fluorite calcium difluoride | SCAN | electron band mass 0.56 m_0
tetragonal Ni3Ru2Si10 [No. 139] | PET-OMat-S (machine-learned potential) | Voigt–Reuss–Hill shear modulus 36.00 GPa | aggregate Young's modulus Y (VRH) 100.4 GPa | single-crystal elastic constant C11 197.6 GPa | single-crystal elastic constant C12 126.1 GPa | single-crystal elastic constant C13 146.4 GPa | single-crystal elastic constant C33 197.2 GPa
Cu2ScAlO4 [P-3m1] | SevenNet-0 (machine-learned potential) | Voigt–Reuss–Hill shear modulus 49.96 GPa | aggregate Young's modulus Y (VRH) 133.9 GPa | single-crystal elastic constant C11 187.8 GPa | single-crystal elastic constant C12 76.15 GPa | single-crystal elastic constant C13 92.32 GPa | single-crystal elastic constant C33 464.3 GPa
monoclinic SnPbSSe [No. 6], (001) biaxial strain, ε = -2% | rev-vdW-DF2 | d_max from Pb to its first coordination shell 3.615 Å | strain perpendicular to the (001) plane 0.965 %
Ta2Mo3Co3 [Amm2] | EAM (force field) | volume per atom 15 Å^3/atom
tetragonal ZnCdMg2O4 [No. 123] | DFT (PBEsol) | volume per atom 11 Å^3/atom
monoclinic CuAlCl4 (cuprous aluminum chloride) [No. 10] | PBE+D3(BJ) | unit-cell parameter a 5.750 Å | lattice constant b 3.460 Å | lattice constant c 6.239 Å | theoretical density 3.110 g/cm^3 | average distance from each atom to its closest neighbor 2.348 Å | β (conventional cell) 91.98 degrees
orthorhombic ZrHfSr2O6 [No. 25] | DFT (PBEsol) | volume per atom 14 Å^3/atom
orthorhombic PdPtSi2 [No. 31], (001) biaxial strain, ε_∥ = -3%, ε_⊥ = 0 | DFT (PBE) | density of states within about 0.2 eV of the Fermi energy 0.273 states/eV per atom | energy difference ΔE with respect to the unstrained lattice 33.26 meV atom⁻¹ | mean in-plane stress σ_∥ (positive = tensile) -12.59 GPa
cubic perovskite potassium zinc trifluoride, ε = -2.25% along [001], all other strain components zero | DFT (r2SCAN) | average distance from each atom to its closest neighbor 2.168 Å | shortest bond length from Zn to its first coordination sphere 1.980 Å | d_max from Zn to its first coordination shell 2.025 Å
orthorhombic Zr2O3S [No. 25] | SevenNet-0+D3(BJ) (machine-learned potential) (remark: doubtful: it relaxed to a cell whose proportions differ from the given one's by over 8%) | Voigt–Reuss–Hill shear modulus 30.87 GPa | aggregate Young's modulus Y (VRH) 80.50 GPa
rhombohedral NbTiC [No. 160] | DFT (PBE) | volume per atom 14 Å^3/atom
SiSn [P63mc], started as P63mc (form 2) | DFT-LDA | volume per atom 26 Å^3/atom
tetragonal MnS (manganese monosulfide) [No. 119], (001) biaxial strain, ε = +2% | hybrid DFT (HSE06) | maximum local spin moment 4.389 μB; vs experimental value: unstrained MnS (α, Fm-3m): ordered moment 5 μB (for Mn, low temperature, neutron diffraction)
rhombohedral GeCSi6 [No. 146] | PET-OMat-S (machine-learned potential) | volume per atom 16 Å^3/atom
tetragonal GeSb2Te4 (GST-124) [No. 119] | DFT (PBEsol) (remark: without LO-TO splitting) | highest-frequency Γ mode without LO–TO splitting 110 cm-1; vs experimental value: GeSb2Te4 (alloy, R-3m): highest zone-centre phonon 172.5 cm⁻¹ (film, Raman scattering at 633 nm)